At the DFT (PBEsol) level, Cd2STe [I-42d] shows a bulk modulus of 50 GPa.
According to DFT (PBEsol), MnZr3Sc3Sb2 [P-62m] (remark: doubtful: it relaxed to a cell whose proportions differ from the given one's by over 8%) has a bulk modulus of 89 GPa.
According to DFT (PBEsol), PtCaGeSi2 [I4mm] has a bulk modulus of 105 GPa.
According to DFT (r2SCAN), Ga4PBiSb2 [P-42m] has a bulk modulus of 56 GPa.
At the MACE-MPA-0 (machine-learned potential) level, CdZn4Sc6Si [Cmmm] shows a bulk modulus of 64 GPa.
At the SevenNet-0 (machine-learned potential) level, Pt4Si [P4/nmm] shows a bulk modulus of 228 GPa.
According to DFT (PBEsol), KH [Fm-3m] has a bulk modulus of 15 GPa. As measured, KH (Fm-3m) has a bulk modulus of 15.6 GPa (powder, high-pressure X-ray diffraction).
According to PET-MAD-S 1.6 (machine-learned potential), CdMgBaPAs [Cmc21] has a bulk modulus of 50 GPa.
At the MACE-MPA-0 (machine-learned potential) level, AuPd6Fe2 [Fmmm] shows a bulk modulus of 157 GPa.
According to GFN1-xTB (tight binding), 3R-WSe2 [R3m] (remark: doubtful: it relaxed to a cell whose proportions differ from the given one's by over 8%) has a bulk modulus of 54 GPa. Measurements on WSe2 (P63/mmc) find a bulk modulus of 72 GPa.
According to DFT (PBEsol), Zr3Ti2Ag [P4/mmm] has a bulk modulus of 108 GPa.
According to rVV10, AlGaSn2Te2 [P2/m] has a bulk modulus of 28 GPa.